DFT results

At the revTPSS level, ordered Ba0.25Ca1.75ZnS3 (space group Pm) (remark: doubtful: it includes the strain energy of another functional's geometry) shows a formation energy of -1.68 eV/atom. At the rSCAN level, PdHgPb4 (space group I422) (+2% [001] uniaxial strain, lateral dimensions fixed) shows a density of states within about 0.2 eV of the Fermi level of 0.399 states/eV per atom. At the Stillinger-Weber (force field) level, Hg7S5Se2 (space group I-4m2) shows an elastic constant C44 of 27.17 GPa, a Poisson's ratio (Hill average) of 0.341, a longitudinal speed of sound in a polycrystal of 3.436 km/s, a transverse speed of sound in a polycrystal of 1.688 km/s and an elastic Debye temperature of 190.6 K. According to revPBE, ordered Zr0.5Hf0.5Si (space group Pmmm) has a density of states within about 0.2 eV of the Fermi level of 0.471 states/eV per atom. According to revPBE, Sc5InAlN7 (space group Cm) (-0.8% isotropic strain within the (001) plane) has a computed band gap of 0.76 eV. According to PBEsol, BaCaSi4 (space group P2/m) (+2% uniaxial strain along [010], other dimensions held) has a density of states within about 0.2 eV of the Fermi level of 0.207 states/eV per atom. At the r2SCAN level, chalcopyrite CdSiAs2 (space group I-42d) shows a computed smallest direct gap of 1.083 eV. When CdSiAs2 (I-42d) is measured, the band gap is 1.55 eV (chalcopyrite). At the PET-OMat-S+D3(BJ) (machine-learned potential) level, ordered In0.5Ga0.5As (space group Cm) shows a volume of 25.7 Å³/atom. At the r2SCAN+rVV10 level, ordered ReSe0.5Te1.5 (space group P3m1) shows a magnetic moment of 0.30 μB/atom. At the MEAM (force field) level, C (space group Fd-3m) (-3% biaxial strain in the (001) plane, other dimensions held) shows an energy relative to the unstrained cell of 33.14 meV/atom and a mean in-plane stress, positive in tension of -33.43 GPa. At the r2SCAN level, PbCdSeTe (space group R3m) (under 1.5 GPa) shows a computed band gap of 0.30 eV. At the PBEsol level, cubic PbHfO3 shows a volume of 13.9 Å³/atom. When PbHfO3 (Pbam) is measured, the volume is 14.10 Å³/atom (100 K, diffraction). At the revPBE level, BiTaSe4 (space group Cmmm) shows a density of states within about 0.2 eV of the Fermi level of 0.218 states/eV per atom. According to PET-OMat-S (machine-learned potential), zinc-blende InAs (space group F-43m) ((001) plane strained biaxially by +2%, remaining dimensions unchanged) (remark: without LO-TO splitting) has a highest zone-center phonon of 188 cm-1. When unstrained InAs (F-43m) is measured, the highest zone-centre phonon is 215 cm⁻¹ (polycrystal, far-infrared reflectivity). At the HSE06 level, a sheet of TiBr2 (uniaxial ε = +2.4% along the shortest lattice translation) shows a computed band gap of 0.65 eV. According to HSE06@PBE, CsKMgSe2 (space group P-4m2) has a computed smallest direct gap of 2.768 eV.